Computed values

crystal	symmetry	experiment	method	remark	highest phonon wavenumber at q = 0 (without LO–TO splitting) [cm^-1]
CaLa2Se4	P2/m, #10	-	r2SCAN+rVV10	without LO-TO splitting	208
NiSn2F6	P-3, #147	-	r2SCAN+U+rVV10	without LO-TO splitting	431
Sr2Ca3Sb4	P21/c	-	r2SCAN+rVV10	without LO-TO splitting	214
bixbyite-type aluminum(III) oxide	-	Al2O3 (corundum, R-3c): highest zone-centre phonon 751 cm⁻¹ (ceramic, Raman backscattering)	r²SCAN	without LO-TO splitting	824
CsNb(PO4)2	C2/m	-	r²SCAN	without LO-TO splitting	1281
AlGeP	P3m1	-	r²SCAN	without LO-TO splitting	440
Ac6OsO12	R-3, #148	-	r²SCAN	without LO-TO splitting	691
CrZrSbO6	P42nm, #102	-	r2SCAN+U	without LO-TO splitting	793
Ca3Si2As4	C2/c, #15	-	r²SCAN	without LO-TO splitting	493
ordered ZrBr1.5Cl1.5	P-62m, #189	-	r2SCAN+rVV10	without LO-TO splitting	315
D019 Mn3Ga	P63/mmc, #194	-	r²SCAN	without LO-TO splitting	254
Fe2TiO4 (ferrous orthotitanate)	C2/c, #15	Fe2TiO4 (alloy, Fd-3m): highest zone-centre phonon 679 cm⁻¹ (Raman)	r2SCAN+U	without LO-TO splitting	673
CuMnInTe3	Cm	-	r2SCAN+rVV10	without LO-TO splitting	202
Sr8P5F	I-4, #82	-	r2SCAN+rVV10	has imaginary modes; without LO-TO splitting	262
Y2MnCrO6	P21/c	-	r2SCAN+U	without LO-TO splitting	672
CaMo2O4	Pmmn, #59	-	r2SCAN+U	without LO-TO splitting	611
CaTi2O4	Cmcm, #63	-	r2SCAN+U	without LO-TO splitting	726
Ca2Mg(PO4)2·2H2O	P-1	-	r²SCAN	without LO-TO splitting	3209
MgBeO2	Pna21, #33	-	r²SCAN	without LO-TO splitting	854
BaPt2S4	P21/m, #11	-	r²SCAN	without LO-TO splitting	469
Tm2CdS4	Fd-3m, #227	-	r²SCAN	without LO-TO splitting	346
Mg3Ni3PtO8	R-3m, #166	-	r2SCAN+U	without LO-TO splitting	612
SrAl2(PO4)2F2	P212121, #19	-	r²SCAN	without LO-TO splitting	1164
Rb2Se2O7	C2/c, #15	-	r²SCAN	without LO-TO splitting	958